Calculated properties

DFT-PBEsol predicts that MgZn$_{2}$SSe$_{2}$ (I$\bar{4}$m2, no. 119) (+2% biaxial strain parallel to (100)) has a lowest optical phonon at the zone centre (negative if imaginary) of 62.49 cm⁻¹, a mean lattice thermal conductivity at 300 K of 11.30 W/(m K), a lattice thermal conductivity across the c axis at 300 K of 12.97 W/(m K) and a mean lattice thermal conductivity at 300 K with a single isotope of each element of 11.76 W/(m K).
DFT-PBEsol predicts that Cu$_{2}$HgSiSe$_{4}$ (I$\bar{4}$2m, no. 121) has a bulk modulus of 69 GPa.
HISS gives Hg2Zn4TeSSe4 (C2, No. 5) a hole mass (harmonic mean over directions) of 0.291 m_e, a shear modulus (Hill average) of 25.69 GPa, a Young's modulus (Hill average) of 67.74 GPa, a highest zone-centre vibration of the computed cell of 294.1 cm⁻¹, an energy of mixing from HgZn2SSe2 and HgZn2TeSe2 in the Imm2 structure of 1.799 meV/atom and a Poisson's ratio (Hill average) of 0.319.
SOGGA gives layered LiNbO$_{2}$ (-1% biaxial strain parallel to (10$\bar{1}$0)) a static dielectric constant of 14.
DFT-PBEsol gives Zr$_{2}$As (I4/mmm, no. 139) (using the Ti$_{2}$As cell parameters) (remark: without LO-TO splitting) a highest zone-center phonon of 344 cm-1.
rVV10 predicts that BaO (P6$_{3}$mc, no. 186) has a theoretical smallest direct gap of 2.137 eV. Experimentally, BaO (NaCl type, Fm-3m) has a smallest direct gap of 3.98 eV (single crystal, 2 K, direct gap at X point).
DFT-PBEsol predicts that BeZnGe2As4 (I-42m) (remark: without LO-TO splitting) has a highest zone-center phonon of 531 cm-1.
HSE12s predicts that NbSn$_{2}$PtS$_{8}$ (P2/m, no. 10) has a density of states within about 0.4 eV of the Fermi level of 0.222 states/eV per atom.
revTPSS gives MgCdPd$_{3}$Si (R3m, no. 160) a density of states within about 0.4 eV of the Fermi level of 0.281 states/eV per atom.
DFT (LDA) gives InN (P$\bar{6}$m2, no. 187) (remark: without LO-TO splitting) a highest zone-center phonon of 307 cm-1. In the lab, InN (F-43m) shows a highest zone-centre phonon of 457 cm⁻¹ (film, Raman scattering).
PET-MAD-S 1.6 (machine-learned potential) gives Sr$_{2}$GeTe$_{2}$F$_{2}$ (P$\bar{4}$m2, no. 115) a lowest optical phonon at the zone centre (negative if imaginary) of 32.37 cm⁻¹.
DFT-PBEsol gives ordered SrGa$_{0.5}$Al$_{3.5}$ (P$\bar{4}$m2, no. 115) a formation energy of -0.2 eV/atom.
DFT-HSE06 gives LaZr$_{3}$ (P$\bar{6}$m2, no. 187) an elastic Debye temperature of 253.7 K.
DFT-r2SCAN predicts that Mg$_{2}$SnSiO$_{6}$ (C2/m, no. 12) has a volume of 9 Å³/atom.
r²SCAN0 gives Mg$_{2}$Mn$_{3}$O$_{8}$ (P6$_{3}$mc, no. 186) a volume of 10 Å³/atom.
DFT-r2SCAN predicts that CaHfN$_{2}$ (I4$_{1}$/amd, no. 141) (remark: doubtful: the gap is so narrow that the bands may be inverted) has an electron effective mass of 0.15 m_e.
DFT-r2SCAN predicts that AuYO$_{2}$ (P6$_{3}$/mmc, no. 194) has a volume of 14 Å³/atom.
PET-OMat-S+D3(BJ) (machine-learned potential) gives In$_{3}$Al$_{2}$As$_{3}$P$_{2}$ (R3m, no. 160) a bulk modulus of 64 GPa.
DFT-HSE06 gives GaGe5 (P-6m2) a theoretical band gap of 0.0 eV.
DFT-PBEsol gives HfAu$_{4}$Al (Cmmm, no. 65) a volume of 17 Å³/atom.
OFR2 predicts that CaAuLi (Imm2) (on the lattice of CaAuAg) has a density of states within about 0.2 eV of the Fermi level of 0.467 states/eV per atom.
PET-OMAD-S (machine-learned potential) gives Cu5Sn (C2) a lowest optical phonon at the zone centre (negative if imaginary) of 86.15 cm⁻¹.
DFT (LDA) predicts that ScAu$_{4}$ (I4/m, no. 87) (+2.4% uniaxial deformation along [110]) has a theoretical band gap of 0.0 eV.
DFT-r2SCAN gives SrRh2B2N (I4/mmm) a lattice constant a of 3.851 Å, a lattice constant c of 10.15 Å, a density of 7.260 g/cm³, a mean distance to the nearest neighbour of 1.910 Å, a shortest distance from Rh to its first shell of neighbours of 2.220 Å and a longest distance from Rh to its first shell of neighbours of 2.220 Å.